Calculated properties

HSE06 hybrid DFT gives MgO6Rh2 (space group P-31m) an E_form of -0.8 eV per atom. DFT-LDA gives Se3TeTi6 (space group Amm2) (remark: doubtful: it includes the strain energy of another functional's geometry) an E_form of -0.9 eV per atom. PET-OMat-S (machine-learned potential) gives LiPSr (space group R-3m) (remark: without LO-TO splitting) a top zone-centre optical mode of 413 cm-1. HSE06 hybrid DFT predicts that IrTi (space group P4/mmm) has an average volume per atom of 15 Å³/atom. In the lab, it shows a volume of 15.21 Å³/atom (diffraction). DFT-LDA predicts that Y2H2TeSe3 (space group Pm) has a calculated band gap of 1.0 eV. DFT (PBEsol) predicts that SnTa2 (space group P63/mmc) has an E_form of 0.1 eV per atom. HSE06 hybrid DFT gives PdTiZr (space group P4/nmm) (remark: without LO-TO splitting) a top zone-centre optical mode of 305 cm-1. PET-MAD-S 1.6 (machine-learned potential) gives AlZn7 (space group Fm-3m) (remark: without LO-TO splitting) a top zone-centre optical mode of 261 cm-1. r2SCAN+D3(BJ) gives CoZnI3Br (space group P1) a largest on-site spin moment of 2.482 μ_B. HSE06 hybrid DFT gives Au2Ge2Y (space group I4/mmm) (under an applied pressure of 9 GPa) a lowest q = 0 optical phonon frequency ν_opt (minus sign if imaginary) of 52.51 cm-1. MS2 predicts that Al2InN3 (space group P3m1) (under an applied pressure of 1.5 GPa) has a calculated direct band gap of 1.286 eV. HSE06 hybrid DFT predicts that CoCuNi2 (space group P4/mmm) has a calculated band gap of 0.0 eV.